Barium-site cesium in Ba2LaO6Ta (#12) (substituted fraction x = 1/8) was studied in HISS, where its calculated largest energy gap near the Fermi level equals 5.282 eV, its calculated occupied-unoccupied gap equals 0.000 eV, its net spin magnetic moment per cell equals 1 Bohr magnetons and its largest local spin magnetic moment μ_spin equals 0.229 Bohr magnetons.
Within HSE06, F6ThTl2 (#189) is found to have a calculated largest energy gap near the Fermi level of 4.764 eV and a calculated occupied-unoccupied gap of 4.764 eV.
As measured, O2Ti (P42/mnm) has a band gap of 3.0 eV (rutile, bulk). rutile (O2Ti) was studied in GW (G0W0 from r²SCAN), where its calculated largest energy gap near the Fermi level equals 3.298 eV and its calculated occupied-unoccupied gap equals 3.298 eV.
Within revM11, STe3Zn4 (#38) is found to have a calculated largest energy gap near the Fermi level of 5.950 eV and a calculated occupied-unoccupied gap of 5.950 eV.
Within HSE06, Ca6Se8Zr (#139) is found to have a calculated largest energy gap near the Fermi level of 2.569 eV and a calculated occupied-unoccupied gap of 2.569 eV.
Within LDA, oxygen-site germanium (site 3 of 3) in thortveitite-type O7Si2Y2 (14.3% Ge doping) is found to have a calculated largest energy gap near the Fermi level of 1.229 eV and a calculated occupied-unoccupied gap of 1.229 eV.
Within PBEsol, barium-site strontium (6-fold site) in Ba3MoO6 (#14) (substituted fraction x = 1/12) is found to have a calculated largest energy gap near the Fermi level of 2.152 eV and a calculated occupied-unoccupied gap of 2.152 eV.
Within DD-r²SCANH+SOC, Ge4Si5Sn (#5) is found to have a calculated largest energy gap near the Fermi level of 0.841 eV and a calculated occupied-unoccupied gap of 0.841 eV.
BeCdZn2S4 (Cm) was studied in HSE06, where its calculated largest energy gap near the Fermi level equals 3.160 eV and its calculated occupied-unoccupied gap equals 3.160 eV.
Within DD-PBE0, Al substituting for Pb (site 2 of 3) in Pb4Hf3TiO12 (Pm) (12.5% Al) is found to have a calculated largest energy gap near the Fermi level of 2.318 eV, a calculated occupied-unoccupied gap of 1.682 eV, a net spin magnetic moment per cell of 1 Bohr magnetons and a largest local spin magnetic moment μ_spin of 0.715 Bohr magnetons.
Ag8Cu8S15SeTi4 (#8) was studied in DD-RSH-CAM, where its calculated largest energy gap near the Fermi level equals 2.958 eV and its calculated occupied-unoccupied gap equals 2.958 eV.
Within r²SCAN+D3(BJ), Ga substituting for Hg in Cd2HgZnTe4 (R3m) (1 in 4) is found to have a calculated largest energy gap near the Fermi level of 0.609 eV and a calculated occupied-unoccupied gap of 0.000 eV.
BrK3O (#127) was studied in evGW@r²SCAN, where its calculated largest energy gap near the Fermi level equals 3.042 eV and its calculated occupied-unoccupied gap equals 3.042 eV.
Within evGW0@r²SCAN, Cl9Cs5Nb2S4 (#71) is found to have a calculated largest energy gap near the Fermi level of 3.924 eV and a calculated occupied-unoccupied gap of 3.924 eV.
When undoped O3Te (VF3-type rhombohedral (phase I, beta-O3Te), R-3c) is measured, the band gap is 3.25 eV (powder). Within DD-RSH-CAM, tellurium-site tantalum in O3Te (#182) (substituted fraction x = 1/12) (remark: doubtful: the run may have ended in a false, metastable or unconverged electronic or spin state) is found to have a calculated largest energy gap near the Fermi level of 1.488 eV and a calculated occupied-unoccupied gap of 0.000 eV.
Within HSE06+D3(BJ), I substituting for Te (site 2 of 2) in BiTe2Br4 (P-1) (1 in 8) (remark: doubtful) is found to have a calculated largest energy gap near the Fermi level of 0.745 eV.
Oxygen-site chlorine (site 2 of 2) in FeNaO2 (#7) (substituted fraction x = 1/16) was studied in HSE06, where its calculated largest energy gap near the Fermi level equals 2.284 eV, its calculated occupied-unoccupied gap equals 2.284 eV, its net spin magnetic moment per cell equals 1 Bohr magnetons and its largest local spin magnetic moment μ_spin equals 3.891 Bohr magnetons.
Within HSE06, tellurium-site bismuth (site 5 of 5) in Be3SeTe5Zn3 (#156) (substituted fraction x = 1/15) is found to have a calculated largest energy gap near the Fermi level of 1.147 eV and a calculated occupied-unoccupied gap of 0.000 eV.
Within HSE06, a neutral copper-on-sulfur antisite in CuHgIS (#33) (periodic cell with 32 atoms) is found to have a calculated largest energy gap near the Fermi level of 0.733 eV, a calculated occupied-unoccupied gap of 0.408 eV, a net spin magnetic moment per cell of 1 Bohr magnetons and a largest local spin magnetic moment μ_spin of 0.122 Bohr magnetons.
In the lab, undoped HgTe (zincblende, F-43m) shows a band gap of 0.0 eV (298 K, zero-gap, direct). Mercury-site phosphorus in HgTe (#216) (substituted fraction x = 1/16) was studied in PBEsol, where its calculated largest energy gap near the Fermi level equals 0.297 eV and its calculated occupied-unoccupied gap equals 0.000 eV.
Within HSE06, N substituting for O in MgH4O2At2 (C2/m) (1 in 8) is found to have a calculated largest energy gap near the Fermi level of 1.825 eV, a calculated occupied-unoccupied gap of 1.715 eV, a net spin magnetic moment per cell of 1 Bohr magnetons and a largest local spin magnetic moment μ_spin of 0.601 Bohr magnetons.
Experiment gives MgZn2O3 (alloy, P63mc) a band gap of 3.99 eV (film, optical transmission). MgZn2O3 (P3m1) was studied in PBEsol, where its calculated largest energy gap near the Fermi level equals 1.159 eV and its calculated occupied-unoccupied gap equals 1.159 eV.
Within HSE06, indium-site zinc (site 1 of 5) in AlGa2In5N8 (#156) (substituted fraction x = 1/20) (remark: doubtful: the k-mesh, or the interpolation on it, may be too coarse) is found to have a calculated largest energy gap near the Fermi level of 1.241 eV.
F substituting for O (6-fold site) in Na4NpO5 (I4/m) (1 in 15) was studied in PBEsol, where its calculated largest energy gap near the Fermi level equals 1.517 eV and its calculated occupied-unoccupied gap equals 0.000 eV.
A neutral missing calcium atom in CaRb2Se4Zn2 (#12) (periodic cell with 36 atoms) was studied in PBEsol, where its calculated largest energy gap near the Fermi level equals 1.707 eV and its calculated occupied-unoccupied gap equals 0.000 eV.
Within r²SCAN, a neutral missing palladium atom in Cs3H5Pd (#127) (periodic cell with 36 atoms) is found to have a calculated largest energy gap near the Fermi level of 2.144 eV and a calculated occupied-unoccupied gap of 0.000 eV.
In the lab, undoped Ba3O8V2 (R-3m) shows an optical gap of 3.57 eV (powder, diffuse reflectance edge). Barium-site zirconium (6-fold site) in gurimite (Ba3O8V2) (16.7% Zr doping) was studied in HSE06 (remark: doubtful: the cells may differ in a second way, such as a distortion that only some of them made, so their differences needn't come from the stated change), where its calculated largest energy gap near the Fermi level equals 2.736 eV and its calculated occupied-unoccupied gap equals 2.736 eV.
Measurements on undoped MgSiO3 (enstatite, Pbca) find a band gap of 8.8 eV (300 K, normal-incidence specular reflectance). Re substituting for Si in akimotoite (MgSiO3) (R-3) (1 in 8) was studied in DD-r²SCANH, where its calculated largest energy gap near the Fermi level equals 5.700 eV, its calculated occupied-unoccupied gap equals 5.700 eV, its net spin magnetic moment per cell equals 3 Bohr magnetons and its largest local spin magnetic moment μ_spin equals 2.764 Bohr magnetons.
Silver-site hafnium in Ag2O3 (#43) (substituted fraction x = 1/12) was studied in HSE06, where its calculated largest energy gap near the Fermi level equals 1.639 eV and its calculated occupied-unoccupied gap equals 0.000 eV.
Within B1WC, MgTe4Y2 (#141) is found to have a calculated largest energy gap near the Fermi level of 1.346 eV and a calculated occupied-unoccupied gap of 1.346 eV.
A neutral missing aluminum atom (site 1 of 2) in Al5N6Sc (#157) (periodic cell with 36 atoms) was studied in optB88-vdW, where its calculated largest energy gap near the Fermi level equals 2.901 eV and its calculated occupied-unoccupied gap equals 0.162 eV.
Within AM05+U, CsP3Zn4 (#123) is found to have a calculated largest energy gap near the Fermi level of 0.258 eV and a calculated occupied-unoccupied gap of 0.258 eV.